Calculated properties

As measured, LiNO3 (R-3c) has a highest zone-centre phonon of 1385 cm⁻¹ (single crystal, polarized Raman spectroscopy). At the DFT (PBEsol) level, rhombohedral LiNO₃ in R3̄c (remark: without LO-TO splitting) shows a highest Γ-point phonon frequency of 1385 1/cm.
At the r2SCAN meta-GGA level, monoclinic AgMnO₂ in C2/m ((100) plane strained biaxially by -1%) (remark: not the ground state) shows a magnetization M of 1.00 Bohr magnetons per atom.
According to HSE06 hybrid DFT, monoclinic Mg₃HgS₃Se in Cm has an atomic volume of 24.3 Å^3/atom.
According to r2SCAN meta-GGA, SrAuO2 in R-3m has an atomic volume of 19.9 Å^3/atom.
According to PET-MAD-S 1.6 (machine-learned potential), cristobalite-type BAsO₄ ((110) plane strained biaxially by +2.4%, remaining dimensions unchanged) has a strain-induced change in total energy of 6.149 meV atom⁻¹ and an average in-plane stress (tensile positive) of 3.442 GPa.
At the HSE06 hybrid DFT level, tetragonal BeCN₂ in I4̄2d shows a calculated lowest direct band-gap energy E_dir of 5.846 eV.
At the PBEsol+DMFT level, Li2RuBr6 in R-3 shows a largest long-lived d-shell local moment in the paramagnetic state of 1.745 Bohr magnetons and a largest instantaneous d-shell magnetic moment of 2.143 Bohr magnetons.
At the HSE06+D3 level, rhombohedral BaSeSO₆ in R3 ((0001) plane strained biaxially by +0.8%) (remark: without LO-TO splitting) shows a highest Γ-point phonon frequency of 1264 1/cm.
At the DFT (PBEsol) level, tetragonal Al₅P₄As in I4̄m2 shows a bulk modulus K of 84 GPa.
According to r2SCAN+D3(BJ)-ATM, monoclinic CsGaSe₂ in C2 (remark: doubtful: it includes the strain energy of another functional's geometry) has a ΔH_f of -1.12 eV/atom.
According to RPA@r2SCAN, Ti2GaC in R3m has a ΔH_f of -0.77 eV/atom.
At the rVV10 level, rhombohedral CuAgS₂C₂O₆F₆ in R3 shows an atomic volume of 13.6 Å^3/atom.
According to PET-OMat-S (machine-learned potential), orthorhombic Rb₃NaI₄ in Cmmm has a G_VRH of 5.11 GPa, an aggregate Young's modulus Y (VRH) of 13.11 GPa, a Voigt-Reuss-Hill Poisson ratio ν_VRH of 0.282, a longitudinal acoustic velocity (polycrystalline average) of 2.227 km/s, a polycrystalline transverse sound velocity of 1.226 km/s and a θ_D from elastic constants of 111.9 K.
According to DFT (PBEsol), tetragonal LiCuInGaTe₄ in I4̄ has an orientationally averaged effective hole mass (harmonic average) of 0.215 m0, a G_VRH of 16.36 GPa, an aggregate Young's modulus Y (VRH) of 43.08 GPa, an elastic stiffness constant C11 of 52.40 GPa, an elastic stiffness constant C12 of 32.45 GPa and an elastic stiffness constant C13 of 31.25 GPa.
At the DFT (PBEsol) level, cubic Cs₂AgTlCl₆ in Fm3̄m shows a ΔH_f of -1.29 eV/atom.
In the lab, LaPtSn (Pnma) shows a volume of 23.63 Å³/atom (diffraction). According to DFT-LDA, LaPtSn in P-6m2 has an atomic volume of 23.5 Å^3/atom.
At the r2SCAN meta-GGA level, tetragonal Mg₂SnSiN₄ in I4̄2m (under uniaxial strain of -1.5% in the [100] direction) (remark: without LO-TO splitting) shows a highest Γ-point phonon frequency of 784 1/cm.
According to MACE-MPA-0 (machine-learned potential), rhombohedral YCuO₃ in R3̄c has a ΔH_f of -2.10 eV/atom.
At the r2SCAN meta-GGA level, rhombohedral Li₃TaSSe₃ in R3m shows an average high-frequency dielectric constant of 3.148, a long-wavelength index of refraction (isotropic average) of 1.774 and a birefringence (n_e − n_o) of -0.029.
According to r2SCAN meta-GGA, monoclinic MgHfSiO₅ in Cc (at 4 GPa) (remark: without LO-TO splitting) has a highest Γ-point phonon frequency of 1018 1/cm.
At the rev-vdW-DF2 level, orthorhombic BrF₅ in Cmc2₁ (at 1.5 GPa) shows a calculated energy gap of 3.61 eV.
According to PBE0, rhombohedral GeSi₃ in R3m ((0001) plane strained biaxially by +1.6%) has a calculated lowest direct band-gap energy E_dir of 2.076 eV.
At the DFT-LDA level, trigonal CaRhO₆I in P312 shows an electron band mass of 0.95 m0.
At the DFT (PBEsol) level, orthorhombic Hf₃Rh₆Zn₂Ga in Immm (remark: without LO-TO splitting) shows a highest Γ-point phonon frequency of 207 1/cm.
According to HSE06 hybrid DFT, tetragonal AgCuHgGeS₄ in I4̄ has an electron band mass of 0.15 m0.
At the DFT-LDA level, monoclinic Ag₂CdGeSeS₃ in Cm (remark: doubtful: it includes the strain energy of another functional's geometry) shows a ΔH_f of -0.33 eV/atom.
According to r2SCAN0, monoclinic GaAl₃PAs₃ in Cm ((010) plane strained biaxially by -1.5%, remaining dimensions unchanged) has a calculated lowest direct band-gap energy E_dir of 3.287 eV.
According to HSE06 hybrid DFT, monoclinic CsRb₂NbSe₃Te in Cm (under uniaxial strain of +3% in the [010] direction) has a lattice constant a of 9.037 Å, a unit-cell edge length b of 11.20 Å, a c-axis lattice parameter of 7.691 Å, a crystallographic density D_x of 3.843 g/cm^3, an average nearest-neighbor distance of 2.831 Å and a distance from rubidium to the closest atom in its first coordination shell of 3.406 Å.
Experimentally, unstrained ZnO (P63mc) has a highest zone-centre phonon of 551.7 cm⁻¹ (single crystal, 10 K, inelastic neutron scattering). According to DFT-LDA, wurtzite ZnO ((101̄0) plane strained biaxially by +1.2%) (remark: without LO-TO splitting) has a highest Γ-point phonon frequency of 544 1/cm.
According to DFT (PBEsol), orthorhombic Ca₄MgTe₃S₂ in Imm2 has an atomic volume of 26.7 Å^3/atom.
At the MACE-MPA-0 (machine-learned potential) level, triclinic In₂Ga₃AlP₂As₄ in P1 shows a longitudinal acoustic velocity (polycrystalline average) of 4.749 km/s, a polycrystalline transverse sound velocity of 2.546 km/s and a θ_D from elastic constants of 291.3 K.
According to HSE06 hybrid DFT, tetragonal TaNbRu in I4mm has an atomic volume of 16.4 Å^3/atom.